Computed values

compound, space group, system, theory, remark, result, measured
GaKS2, "I-42d, no. 122", face: (0 0 1), r²SCAN+rVV10, -, share of the equilibrium shape on {001} 0.0 %, -
(001)-oriented GaIr4Sc5 surface, "Pmma, no. 51", -, r2SCAN, -, surface energy 1.42 J/m2, -
RbTa8B2Te8, Cm, -, r2SCAN, -, shear modulus 11 GPa; Young's modulus 29 GPa, -
Si4O7, C2/c, interstitial Na, "the study of a defect (r²SCAN, against HSE06's band edges, with one trapped carrier's self-interaction removed)", -, "defect's formation energy in mid-gap, under the growth that favours it 1.12 eV; mid-gap cost of interstitial Na from its element 0.18 eV", -
ThCo2PrLaSrO8, "Pma2, no. 28", -, HSE06, 4f levels left out, calculated band gap 3.05 eV, -
Al2Ir2Si, "P-3m1, no. 164", H interstitial, r2SCAN, -, binding energy of one added H atom -0.20 eV; volume that one added H atom takes up 2.0 Å³; change of the cell's net moment with one H atom added 0.00 μB, -
Zn2PbGeO6, "R3, no. 146", Li dopant on a Zn site, "r²SCAN, against HSE06's band edges", -, "defect's donor level, below the conduction-band bottom 1.40 eV; defect's acceptor level, above the valence-band top 1.01 eV; defect's deepest level, from the nearer band edge 1.01 eV", -
Ti4Sr3Cs2O11F2, "Fmm2, no. 42", -, r²SCAN+rVV10, -, density 5.18 g/cm³; cohesive energy 6.12 eV/atom, -
NiPd3S4, P42/m, interstitial H, "the study of a defect (r²SCAN, against HSE06's band edges)", -, "defect's formation energy in mid-gap, under the growth that favours it 0.56 eV", -
GaCsPo2, "C2/c, no. 15", -, HSE06, -, calculated band gap 1.28 eV, -
(103)-oriented Ni2LaSi2 surface, "I4/mmm, no. 139", slab: large, r2SCAN, -, adsorption energy of H by r2SCAN -0.46 eV; adsorption energy of N by r2SCAN -1.23 eV; adsorption energy of H less that of N by r2SCAN 0.77 eV, -
A15 IrNb3, -, -, revTPSS, -, formation energy -0.41 eV/atom, -
(001)-oriented Ti2Cr2N5 surface, "C2/m, no. 12", -, r2SCAN, may be polar, surface energy 1.43 J/m2, -
Sc2Cs3Br9, "P6_3/mmc, no. 194", -, "r²SCAN with spin-orbit coupling, ΔSCF scaled to measurement", -, energy of Bi³⁺'s A band in absorption 3.33 eV, -
antiperovskite Sr3GeO, "Pnma, no. 62", -, r2SCAN, -, bulk modulus 49 GPa, -
Ir2Si, "P2/m, no. 10", -, r2SCAN, -, net magnetic moment 0.00 μB/atom, -
RuIr, P-6m2, face: (0 0 1), r2SCAN, -, mean surface energy of the equilibrium shape 2.95 J/m²; flatness of the equilibrium shape 1.05; elongation of the equilibrium shape 1; sphericity of the equilibrium shape 0.95; formation energy of a 5 nm particle 0.291 eV per atom; share of the equilibrium shape on {0001} 17 %, -
chalcopyrite ZnSiAs2, I-42d, -, "the study of doping limits (r²SCAN, against HSE06's band edges)", -, p-type doping limit above the valence-band top -0.37 eV; n-type doping limit below the conduction-band bottom 0.44 eV, -
WNb2O8, "Pmmn, no. 59", -, HSE06, -, calculated band gap 3.09 eV, -
Fe5B6, "Cmmm, no. 65", -, r2SCAN, -, bulk modulus 237 GPa, -
Au5Cu, "Imm2, no. 44", -, r2SCAN, -, density 16.98 g/cm³; energy above competing phases 53 meV/atom; cohesive energy 3.47 eV/atom; states at Fermi level 0.28 per eV per atom, -
Ca2CuMoO6, P-1, -, r²SCAN+U, -, calculated least direct gap 1.13 eV, -
(100)-oriented GaNi3Si5 surface, "Imm2, no. 44", non-spin-polarized, r2SCAN, -, work function 4.85 eV, -
InAlB2O6, "R-3, no. 148", neutral O vacancy, HSE06, -, change of the net moment by a vacancy 0.00 μB, -
Y2KSbTe2, "P-3m1, no. 164", -, a fit to the RPA's screening (on r²SCAN's bands), -, inverse range of the screening 1.17 Å⁻¹, -
CaZrAs2O8, "I-4m2, no. 119", -, "a hybrid's calculation of manganese's light (HSE06 ΔSCF on r²SCAN+U's structure, scaled to measurement)", -, energy of Mn²⁺'s emission 2.41 eV, -
Ta5SeS, P4/nmm, -, r²SCAN+D4, -, density 13.41 g/cm³; energy above competing phases 26 meV/atom; states at Fermi level 0.54 per eV per atom, -
(2-1-11)-oriented Au2Ag7 surface, "P-31m, no. 162", -, r2SCAN, -, surface energy 0.91 J/m2, -
(02-21)-oriented Ga5La3SiO14 surface, "P3, no. 143", -, r2SCAN, may be polar, surface energy 1.27 J/m2, -
tuite (Ca3P2O8), -, -, r2SCAN, -, bulk modulus 113 GPa, "bulk modulus 100.2 GPa (powder, 300 K, synchrotron XRD in diamond-anvil cell to 40 GPa)"
ReCuO4, "Cmcm, no. 63", -, r2SCAN, -, volume 13.7 Å³/atom, -
Ga2Ni2Sb, "P3m1, no. 156", -, r2SCAN, -, density 8.18 g/cm³; cohesive energy 3.70 eV/atom; states at Fermi level 0.501 per eV per atom, -